- tetragonal Ni-In compound NiIn$_6$ (P4/mmm): SevenNet-0 (machine-learned potential) min. optical phonon freq. at Γ (imag. as negative) -26.82 1/cm
- orthorhombic ordered RhCd$_{0.5}$Mg$_{1.5}$ (Cmmm): PBEsol E$_f$ -0.33 eV atom⁻¹
- orthorhombic ordered Ge$_{0.125}$Si$_{0.875}$ (Pmm2): HSE06 calculated band gap E$_g$ 1.12 eV
- BaMn2Bi2 (I4/mmm), at 1.5 GPa: r2SCAN+rVV10 magnetization M 0.00 μ_B/atom
- monoclinic CsRb$_2$InBrCl$_3$ (Pm): PBEsol max. Γ phonon freq. (computed cell) 142.8 1/cm
- rhombohedral GeIn$_2$Te$_4$ (R-3m): r2SCAN+rVV10 DOS near E$_F$ (about ±0.2 eV) 0.193 states/eV per atom
- ZrSiC2 (P63mc), -0.75% biaxial strain in the (0001) plane: PBEsol calculated direct band gap 0.805 eV
- rhombohedral MgMnC$_2$O$_6$ (R-3), -1.5% biaxial strain in the (10-10) plane, other dimensions held: r2SCAN+rVV10 largest on-site spin moment 4.435 Bohr magnetons
- tetragonal CaCo$_2$SiGa (I4mm): HISS DOS near E$_F$ (about ±0.2 eV) 0.245 states/eV per atom
- cubic Ra$_2$LaAsO$_6$ (Fm-3m): r2SCAN E$_f$ -2.70 eV atom⁻¹
- cubic Ni-Au-Ga compound Ni$_2$AuGa (Fm-3m): r2SCAN atomic volume 13.0 Å³ per atom
- monoclinic In$_3$BSbPAs$_2$ (Cm): HSE06 calculated band gap E$_g$ 0.00 eV
- Nb2SiP (P4mm): HSE06 E$_f$ -0.63 eV atom⁻¹
- SnSi4 (Imma), on the lattice of GeSi4: LDA DOS near E$_F$ (about ±0.2 eV) 0.117 states/eV per atom
- Mn2B (I4/mcm), -1% biaxial strain in the (100) plane: PBEsol (remark: without LO-TO splitting) highest Γ-point phonon frequency 651 1/cm
- SrCaCd2 (Amm2): vdW-DF-cx DOS near E$_F$ (about ±0.2 eV) 0.905 states/eV per atom, mean Fermi speed 4.048 10⁵ m/s
- tetragonal SrSiN$_2$ (I-42d): mBEEF electron effective mass 1.10 m_e
- CdZn3O4 (Amm2): PET-OMat-S+D3(BJ) (machine-learned potential) (remark: without LO-TO splitting) highest Γ-point phonon frequency 563 1/cm
- orthorhombic ordered AlP$_{0.8}$Sb$_{0.2}$ (Imm2): r2SCAN min. optical phonon freq. at Γ (imag. as negative) 76.31 1/cm, lattice thermal conductivity at 300 K, averaged over x, y and z 32.77 W m⁻¹ K⁻¹, mean phonon thermal conductivity κ$_{ph}$ at 300 K, excluding phonon-isotope scattering 33.10 W m⁻¹ K⁻¹
- tetragonal W-Ni-In compound WNi$_6$In (P4/mmm): PET-OMat-S (machine-learned potential) min. optical phonon freq. at Γ (imag. as negative) 106.4 1/cm
- A15 V$_3$Si, -1% uniaxial strain along [110]: MS-PBEl atomic volume 12.9 Å³ per atom; vs experiment: unstrained V3Si (Pm-3n): volume = 13.24 Å³/atom (diffraction)
- tetragonal magnesium aluminum selenide (MgAl$_2$Se$_4$) (I-4): Hartree-Fock atomic volume 27.4 Å³ per atom
- InGaBP3 (P3m1), -0.5% biaxial strain in the (0001) plane: SCAN calculated band gap E$_g$ 0.51 eV
- NOCl (P21/c), at 2 GPa: rVV10 calculated band gap E$_g$ 1.59 eV